DFT results

Calculations on Cu6MoO8 [Pm-3, cubic] with HSE06 yield a cell volume per atom of 11 Å3/atom.
Calculations on Ag5S4Sb [Cmc21, orthorhombic] with r2SCAN+rVV10 yield a cell volume per atom of 21 Å3/atom. In experiments on it, the volume is 20.80 Å³/atom (diffraction).
With r2SCAN, we obtain for BiHf2 [C2/m, monoclinic] a cell volume per atom of 23 Å3/atom.
Calculations on Mg3SeS2 [P-3m1] with r2SCAN yield a cell volume per atom of 18 Å3/atom.
With r2SCAN, we obtain for ordered ZrGe0.125Si0.875 [P-1, triclinic] a cell volume per atom of 18 Å3/atom.
Calculations on BC4LiN4 [P-43m, cubic] with r2SCAN yield a cell volume per atom of 17 Å3/atom.
With r2SCAN, we obtain for Al4Nb2Sc [I4/mmm, tetragonal] a cell volume per atom of 18 Å3/atom.
With r2SCAN+rVV10, we obtain for hcp Co (no spin) a cell volume per atom of 10 Å3/atom. In experiments on Co (P63/mmc), the volume is 11.07 Å³/atom (diffraction).